Calculated properties

GeSiCSn [P3m1] was studied in MACE-MPA-0 (machine-learned potential), where its V/N equals 18.3 Å3/atom.
Within DFT (r2SCAN), RuCo$_3$Si$_8$ [R$\bar{3}$m] is found to have a V/N of 13.1 Å3/atom.
Within DFT (PBEsol), WSiC$_2$ [P3m1] (+0.5% axial strain in the [11$\bar{2}$0] direction) is found to have a V/N of 11.5 Å3/atom.
Within Stillinger-Weber (force field), ordered Hg$_{0.5}$Zn$_{0.5}$S [P3m1] (ordered P3m1 structure with 12% unlike-atom pairs) is found to have a V/N of 22.3 Å3/atom.
K$_2$TaNbO$_6$ [P4mm] ((001) in-plane biaxial strain of -1.6%) was studied in PET-MAD-S 1.6+D3(BJ) (machine-learned potential), where its V/N equals 12.6 Å3/atom.
Within DFT (r2SCAN), CdGePAs [R3m] is found to have a V/N of 24.5 Å3/atom.
Measurements on LaAlO3 (R-3c) at ambient pressure find a volume of 11.05 Å³/atom (diffraction). rhombohedral lanthanum aluminium oxide (pressurized to 6 GPa) was studied in PBE+D3, where its V/N equals 10.7 Å3/atom.
Within DFT (PBEsol), Fe$_2$CoPd [P4/mmm] is found to have a V/N of 12.1 Å3/atom.
CdZnSSe [Pmm2] ((001) in-plane biaxial strain of +1.6%) was studied in Stillinger-Weber (force field), where its V/N equals 24.1 Å3/atom.
Within MACE-MPA-0 (machine-learned potential), ordered MnS$_{0.5}$Se$_{0.5}$ [R$\bar{3}$m] (remark: not the ground state) is found to have a V/N of 18.5 Å3/atom.
Within DFT (PBEsol), TaGeSi [I4mm] (+1.5% biaxial strain in the (001) plane) is found to have a V/N of 15.5 Å3/atom.
In experiments on unstrained AgAlS2 (P3m1), the volume is 18.14 Å³/atom (diffraction). AgAlS$_2$ (silver thioaluminate) [P3m1] (-1% axial strain in the [1$\bar{1}$00] direction) was studied in PET-MAD-S 1.6 (machine-learned potential), where its V/N equals 18.3 Å3/atom.
Experiment gives ReB2 (P63/mmc) a volume of 9.08 Å³/atom (diffraction). Within PET-OMAD-S (machine-learned potential), hexagonal rhenium diboride is found to have a V/N of 9.0 Å3/atom.
Within PBEsol+D3, MgSnO$_2$ [P4mm] (pressurized to 6 GPa) is found to have a V/N of 14.5 Å3/atom.
Co2ZrSi2 [I4/mmm] (+1% biaxial strain in the (001) plane) was studied in DFT (PBEsol), where its V/N equals 13.4 Å3/atom.
Within DFT (r2SCAN), NbP [P-6m2] (-0.75% biaxial strain in the (10-10) plane) is found to have a V/N of 15.8 Å3/atom.